uranium cobalt arsenide (UCoAs₂) (space group P4/nmm) by r2SCAN => cell volume per atom 18.1 Å³/atom; vs lab value: volume = 17.95 Å³/atom (diffraction)